First-principles data

* beta-antimony telluride: PBE+D3(BJ) average volume per atom 30.8 Å^3/atom; vs experiment: Sb2Te3 (R-3m): volume = 31.24 Å³/atom (diffraction)
* rhombohedral Ag3BO3 (silver orthoborate) in R32, rhombohedral, -1.2% uniaxial strain along [0001]: PET-OMat-S (machine-learned potential) average volume per atom 13.8 Å^3/atom; vs experiment: unstrained Ag3BO3 (R32): volume = 13.59 Å³/atom (diffraction)
* antipolar orthorhombic hafnium oxide, -0.8% biaxial strain in the (001) plane: CHGNet 0.3.0 (machine-learned potential) average volume per atom 11.6 Å^3/atom; vs experiment: unstrained HfO2 (Pbca): volume = 11.04 Å³/atom (diffraction)
* Na3As-type lithium phosphide: DFT-PBEsol average volume per atom 14.5 Å^3/atom; vs experiment: volume = 14.63 Å³/atom (167 K, diffraction)
* Rb5Co2FeO6 in I-42d: PBE+U average volume per atom 20.4 Å^3/atom
* γ-silicon nitride in Fd-3m, cubic: DFT-PBE average volume per atom 8.4 Å^3/atom; vs experiment: Si3N4 (P63/m): volume = 10.42 Å³/atom (diffraction)
* CoSO4 in Cmcm: SevenNet-0 (machine-learned potential) average volume per atom 11.5 Å^3/atom; vs experiment: CoSO4 (Pnma): volume = 11.45 Å³/atom (diffraction)
* rhombohedral ordered In0.5Ga0.5P0.5As0.5 in R3m, rhombohedral: DFT-PBE average volume per atom 25.2 Å^3/atom
* monoclinic GeSi2N4 in P21/m, monoclinic: PET-OMat-S (machine-learned potential) average volume per atom 11.3 Å^3/atom
* B2 ruthenium aluminide in Pm-3m, cubic: revPBE average volume per atom 13.7 Å^3/atom; vs experiment: volume = 13.39 Å³/atom (diffraction)
* tetragonal RbK2Mn2F7 in I4/mmm, tetragonal, +1% biaxial strain in the (001) plane: DFT-PBE (remark: not the ground state) average volume per atom 16.9 Å^3/atom
* monoclinic ordered W0.75Mo0.25Se0.75Te1.25 in Pm, monoclinic, +1.6% uniaxial strain along [010]: r2SCAN+D3(BJ) average volume per atom 24.3 Å^3/atom
* orthorhombic ordered Sn0.125Si0.375Ge0.5 in Amm2, orthorhombic, at 1 GPa: GFN1-xTB (tight binding) average volume per atom 23.8 Å^3/atom
* monoclinic ordered Sn0.125Si0.875 in Pm, monoclinic: PET-MAD-S 1.6 (machine-learned potential) average volume per atom 21.7 Å^3/atom
* rhombohedral Tl3AsSe3 (thallium arsenic selenide) in R3m, rhombohedral: MS2 average volume per atom 28.7 Å^3/atom; vs experiment: volume = 28.50 Å³/atom (diffraction)
* monoclinic GaAlS3 in C2/m, monoclinic: DFT-PBEsol average volume per atom 18.9 Å^3/atom
* tetragonal La2NiTiO6 in P4/mmm, tetragonal: MACE-MPA-0 (machine-learned potential) average volume per atom 12.2 Å^3/atom
* trigonal AuNiPdSn in P3m1, trigonal, -1% biaxial strain in the (11-20) plane: DFT-PBE average volume per atom 18.7 Å^3/atom
* Na3Cl2Br in I4/mmm, +2% biaxial strain in the (110) plane: DFT-PBEsol average volume per atom 24.0 Å^3/atom
* monoclinic PdPt3Ni4Si8 in Pm, monoclinic: DFT-PBEsol average volume per atom 13.4 Å^3/atom
* CdZnTe2 in P-4m2: revTPSS average volume per atom 31.4 Å^3/atom
* calcite-type VBO3 in R-3c, +0.5% biaxial strain in the (0001) plane: DFT-PBEsol average volume per atom 8.8 Å^3/atom; vs experiment: unstrained VBO3 (R-3c): volume = 8.64 Å³/atom (diffraction)
* cubic Cs2TlBiCl6 in Fm-3m, cubic: PET-OMAD-S (machine-learned potential) average volume per atom 36.1 Å^3/atom
* trigonal TiTa2V5C4 in P3m1, trigonal, -3% biaxial strain in the (0001) plane: MACE-MPA-0 (machine-learned potential) average volume per atom 11.5 Å^3/atom